Task: estimate the vdW-DF result for lithium vanadium oxide (LiV₂O₄) [P2/m, monoclinic].
Answer: magnetic moment 0.43 μB/atom

Q: What does DFT (PBEsol) give for Mn₂GaAl₂Pb intermetallic [P4mm, tetragonal]?
A: The magnetic moment is 0.68 μB/atom.

Q: What does DFT (r2SCAN) give for SrRuO3 [I4/mcm] (+1.5% uniaxial strain along [100])?
A: The magnetic moment is 0.40 μB/atom.
As measured, unstrained SrRuO3 (orthorhombic distorted perovskite (GdFeO3 type), Pnma) has a saturation moment per atom of 0.28 μB (high-field magnetization).

Task: estimate the DFT (r2SCAN) result for iron cobalt niobium oxide (Fe₃Co₂NbO₈) [C2, monoclinic].
Answer: magnetic moment 0.00 μB/atom

Q: What does DFT (r2SCAN) give for barium lanthanum vanadium oxide (BaLaV₂O₆) [P4/mmm, tetragonal]?
A: The magnetic moment is 0.00 μB/atom.

Task: estimate the DFT (r2SCAN) result for calcium cobalt oxide (CaCoO₃) [Pm3̄m, cubic] (remark: doubtful).
Answer: magnetic moment 0.50 μB/atom

Q: What does DFT (PBEsol) give for MnFePd₂ intermetallic [I4̄m2, tetragonal] (on the lattice of MnFeNi2)?
A: The magnetic moment is 1.66 μB/atom.

Task: estimate the optB86b-vdW result for vanadium telluride (V₂Te₃) [R3̄, rhombohedral].
Answer: magnetic moment 0.81 μB/atom

Q: What does DFT (PBEsol) give for BaPbFeBiO₆ [F4̄3m, cubic]?
A: The magnetic moment is 0.30 μB/atom.

Task: estimate the DFT (r2SCAN) result for D023 MnPd3 [I4/mmm] (spins ferromagnetic).
Answer: magnetic moment 1.28 μB/atom

Q: What does DFT (r2SCAN) give for K6Na8Mn2O9 [P-3]?
A: The magnetic moment is 0.40 μB/atom.

Q: What does DFT (PBEsol) give for vanadium niobium molybdenum oxide (V₂NbMoO₈) [Cmmm, orthorhombic] (-0.8% uniaxial strain along [001])?
A: The magnetic moment is 0.29 μB/atom.